DFT results

[MACE-MPA-0 (machine-learned potential)] O6TiY3 in No. 189, +2.25% isotropic strain within the (0001) plane: mean atomic volume = 18.1 Å^3/atom
[DFT-PBEsol] Mg3HgO4 in Cm: mean atomic volume = 13.1 Å^3/atom
[optB88-vdW] HfMoN2 in No. 187: mean atomic volume = 12.7 Å^3/atom
[GFN1-xTB (tight binding)] 1T-Se2Ti, under 4 GPa pressure (remark: doubtful: it relaxed to a cell whose proportions differ from the given one's by over 8%): mean atomic volume = 18.3 Å^3/atom [observed: Se2Ti (P-3m1) at ambient pressure: volume 21.60 Å³/atom (diffraction)]
[PET-OMat-S (machine-learned potential)] Hf3N7Zr4 in No. 12, +1% isotropic strain within the (100) plane: mean atomic volume = 12.1 Å^3/atom
[DFT-PBE] Co4GaGe3 in No. 26, under 6 GPa pressure: mean atomic volume = 12.8 Å^3/atom
[PET-MAD-S 1.6 (machine-learned potential)] Sc4AlN5 in R-3m, +1.2% uniaxial strain along [0001]: mean atomic volume = 10.7 Å^3/atom
[PBE+U] CsO6S2V in No. 9: mean atomic volume = 17.6 Å^3/atom
[DFT-PBEsol] Hf2MoRu3Si3 in No. 38: mean atomic volume = 14.8 Å^3/atom
[DFT-r2SCAN] body-centered cubic Ti: mean atomic volume = 17.2 Å^3/atom [observed: volume 17.68 Å³/atom (298 K, diffraction)]
[DFT-r2SCAN] I2KTl in No. 164: mean atomic volume = 44.5 Å^3/atom
[PET-MAD-S 1.6 (machine-learned potential)] ordered VSe0.5S0.5 in No. 187: mean atomic volume = 14.3 Å^3/atom
[DFT (LDA)] GeI2LaY in No. 160, +1% isotropic strain within the (0001) plane: mean atomic volume = 33.3 Å^3/atom
[PBE+D4] Al2AsGa2N3 in No. 156, uniaxial strain ∥ [11-20]: +1%: mean atomic volume = 13.3 Å^3/atom
[optB88-vdW] Ca2CdH8Sn in No. 99: mean atomic volume = 13.1 Å^3/atom
[DFT-PBEsol] Li4Zr2SiGeO10 in P-4m2: mean atomic volume = 11.2 Å^3/atom